Calculated properties

M06-SX run on cubic perovskite SrFeO3 [Pm-3m] finished: largest spin moment on one atom = 3.811 μB [lab value: ordered moment = 2.7 μB (perovskite, for Fe, 77 K, helical spin structure)]
M06-SX run on Cs2SrMnI2Br4 [I4/mmm] finished: largest spin moment on one atom = 4.608 μB
DFT-r2SCAN run on orthorhombic VSc₃N₄ [Cmmm] (remark: doubtful: two programs disagree under PBEsol) finished: largest spin moment on one atom = 1.352 μB
PBEsol+U run on tetragonal NiCs₂O₂ [I4/mmm] finished: largest spin moment on one atom = 1.450 μB
SOGGA run on trigonal RuPbTeO₆ [P312], -1% (0001) biaxial strain finished: largest spin moment on one atom = 1.381 μB, energy relative to the unstrained cell = 2.475 meV/atom, mean in-plane stress, positive in tension = -2.666 GPa
sX-LDA run on alpha-O [C2/m], at 3 GPa finished: largest spin moment on one atom = 0.887 μB
MGGAC run on cubic TiMnF₆ [Fm3̄m] finished: largest spin moment on one atom = 4.651 μB
DFT-HSE06 run on CuC2N2S2 [P-1] finished: largest spin moment on one atom = 0.616 μB [lab value: ordered moment = 0.3 μB (for Cu, at 1.4 K, by neutron diffraction, on a powder)]
DFT-r2SCAN run on CuV2O6 [P-1] finished: largest spin moment on one atom = 0.662 μB [lab value: ordered moment = 0.7 μB (triclinic, for Cu, 0 K, powder neutron diffraction with NMR extrapolation)]
DFT (LDA) run on orthorhombic CrRbKH₅ [Pmmm] (remark: not the ground state) finished: largest spin moment on one atom = 2.685 μB
DFT-PBEsol run on InFeB2O6 [R-3], +2% uniaxial strain along [11-20], other dimensions held (remark: not the ground state) finished: largest spin moment on one atom = 3.975 μB, energy relative to the unstrained cell = 4.034 meV/atom, uniaxial stress, positive in tension = 6.520 GPa
TPSSh run on rhombohedral FeSc₂KO₆ [R3̄], at the lattice parameters of KLa₂FeO₆ finished: largest spin moment on one atom = 2.542 μB
DFT-r2SCAN run on orthorhombic SnMn₂S₄ [Cmmm] finished: largest spin moment on one atom = 4.426 μB
SCAN run on monoclinic CrK₂OCl₅ [Cm] finished: largest spin moment on one atom = 1.270 μB
TPSS run on rhombohedral Mn₃CaO₆ [R3] finished: largest spin moment on one atom = 4.189 μB
DFT-PBEsol run on triclinic CuGeF₆ [P1̄], under biaxial strain of -1.5% in the (001) plane, other dimensions fixed finished: largest spin moment on one atom = 0.749 μB, energy relative to the unstrained cell = 1.006 meV/atom, mean in-plane stress, positive in tension = -0.925 GPa
rVV10 run on hexagonal NdHI₂ [P6₃/mmc], strained +1.5% in shear between [112̄0] and [0001] finished: largest spin moment on one atom = 2.897 μB, energy relative to the unstrained cell = 0.160 meV/atom, shear stress = 0.117 GPa
OFR2 run on orthorhombic NiMg₂O₃ [Immm], ε_[100] = -0.5%, uniaxial finished: largest spin moment on one atom = 1.510 μB, energy relative to the unstrained cell = 0.247 meV/atom, uniaxial stress, positive in tension = -1.535 GPa
DFT (LDA) run on monoclinic MnCaS₂O₈ [C2/m], at the lattice parameters of CaCoS₂O₈ finished: largest spin moment on one atom = 4.808 μB
DFT-HSE06 run on Na2InRhCl6 [R3], on the lattice of Na2LiRhCl6 finished: largest spin moment on one atom = 1.694 μB
DFT-r2SCAN run on orthorhombic MnEuSbF [Pmmn], at 4.5 GPa finished: largest spin moment on one atom = 6.758 μB
PBEsol+SOC run on rhombohedral AuFeF₆ [R3̄] finished: largest spin moment on one atom = 3.718 μB, largest orbital moment on one atom, in size = 0.343 μB
HISS run on trigonal Mn₃Hg₃Se₄Te₂ [P3m1] (remark: not the ground state) finished: largest spin moment on one atom = 4.630 μB
DFT (LDA) run on orthorhombic FeMnSi₈ [Cmmm] (remark: doubtful) finished: largest spin moment on one atom = 0.000 μB
DFT-HSE06 run on monoclinic CrBiScCuO₆ [Cm] finished: largest spin moment on one atom = 1.858 μB
DFT-HSE06 run on rhombohedral ScSbFe₂O₆ [R3] (remark: not the ground state) finished: largest spin moment on one atom = 3.729 μB
DFT-r2SCAN run on tetragonal Sn₂Ni₂PbO₇ [I4/mmm] (remark: not the ground state) finished: largest spin moment on one atom = 1.688 μB
HISS run on HfVSi2O7 [C2], at 1.5 GPa finished: largest spin moment on one atom = 2.453 μB
BLYP run on cubic CuCoMo₆ [Pm3̄] (remark: doubtful) finished: largest spin moment on one atom = 0.414 μB
DFT-PBEsol run on ZnCrF6 [R-3], -2.4% uniaxial strain along [0001] finished: largest spin moment on one atom = 1.710 μB, energy relative to the unstrained cell = 1.415 meV/atom, uniaxial stress, positive in tension = -1.502 GPa
r2SCAN+rVV10 run on BaSrLaRuO6 [R3], +3% uniaxial strain along [11-20] (remark: not the ground state) finished: largest spin moment on one atom = 1.804 μB
mTASK run on tetragonal MoCs₂OBr₅ [I4mm], +3% (001) biaxial strain finished: largest spin moment on one atom = 1.052 μB